Calculated properties

Task: estimate the DFT (r2SCAN) result for tetragonal Sc4AlN5 (space group I4/m, tetragonal).
Answer: volume 10.8 Å³ per atom

Q: What does r2SCAN+rVV10 give for tetragonal Y4RuZn3 (space group P4/mmm, tetragonal)?
A: The volume is 21.6 Å³ per atom.

Q: What does DFT (r2SCAN) give for tetragonal V3Al (space group P4/mmm, tetragonal)?
A: The volume is 13.7 Å³ per atom.

Q: What does DFT (r2SCAN) give for SiGe (space group P-6m2) (at 1.5 GPa)?
A: The volume is 20.9 Å³ per atom.

Q: What does PET-OMAD-S (machine-learned potential) give for monoclinic Sn5C4Ge (space group Cm, monoclinic)?
A: The volume is 17.9 Å³ per atom.

Task: estimate the DFT (PBEsol) result for tetragonal PtPd2Ga (space group P4/mmm, tetragonal).
Answer: volume 14.5 Å³ per atom

Q: What does DFT (r2SCAN) give for MoW2N6 (space group C222)?
A: The volume is 20.7 Å³ per atom.

Task: estimate the PET-OMat-S (machine-learned potential) result for TiHg2Cu3 (space group P-3m1).
Answer: volume 15.9 Å³ per atom

Q: What does DFT (r2SCAN) give for rhombohedral RaSnF6 (space group R-3, rhombohedral) (under 12 GPa)?
A: The volume is 13.0 Å³ per atom.

Q: What does DFT (LDA) give for orthorhombic AlVO4 (aluminum vanadate) (space group Cmcm, orthorhombic)?
A: The volume is 10.4 Å³ per atom.

Q: What does AM05 give for rhombohedral BaBi2Al2O7 (space group R32, rhombohedral) (-1.5% (0001) biaxial strain)?
A: The volume is 17.7 Å³ per atom.

Q: What does DFT (r2SCAN) give for trigonal Cu2Ga2Sn (space group P-3m1, trigonal)?
A: The volume is 17.4 Å³ per atom.

Task: estimate the DFT (r2SCAN) result for triclinic BeAg2GeTe3Se (space group P1, triclinic).
Answer: volume 27.2 Å³ per atom

Q: What does PET-OMat-S (machine-learned potential) give for Zr3Co4Ge4 (space group Immm)?
A: The volume is 15.1 Å³ per atom.

Task: estimate the r2SCAN+D3(BJ) result for K2NiF4-type Ba2ZrO4 (under 12 GPa).
Answer: volume 15.5 Å³ per atom
Experimentally, Ba2ZrO4 (I4/mmm) at ambient pressure has a volume of 17.16 Å³/atom (diffraction).

Task: estimate the DFT (LDA) result for orthorhombic GaAl2N3 (space group Imm2, orthorhombic).
Answer: volume 10.7 Å³ per atom